When tetragonal YScN2 (space group P4/mmm) (-0.8% strain applied along the [110] axis) is calculated with GGA-PBE, the atomic volume is 13.2 Å³ per atom. When ZrSi (space group Pm-3m) is calculated with revPBE, the atomic volume is 18.7 Å³ per atom. As measured, ZrSi (Cmcm) has a volume of 17.49 Å³/atom (diffraction). When tetragonal MgSr2TeO6 (space group P4/mmm) (P4/mmm ordering, 67% unlike pairs) is calculated with r2SCAN+D4+SOC, the atomic volume is 12.6 Å³ per atom. When SiGa (space group I-4m2) is calculated with DFT-LDA, the atomic volume is 16.4 Å³ per atom. We ran PET-MAD-S 1.6 (machine-learned potential) on tetragonal ordered GeS0.5Te0.5 (space group P4/mmm) and found that its atomic volume is 23.6 Å³ per atom. We ran PBE+D3(BJ) on NbSSe (space group P-3m1) and found that its atomic volume is 20.0 Å³ per atom. We ran GGA-PBEsol on PtNiSi2 (space group Pmn21) (+1% uniaxial strain along [010]) and found that its atomic volume is 13.5 Å³ per atom. We ran GGA-PBEsol on M'-LuTaO4 (space group P2/c) (+1% isotropic strain within the (001) plane) and found that its atomic volume is 12.0 Å³ per atom. When unstrained LuTaO4 (P2/c) is measured, the volume is 11.92 Å³/atom (diffraction).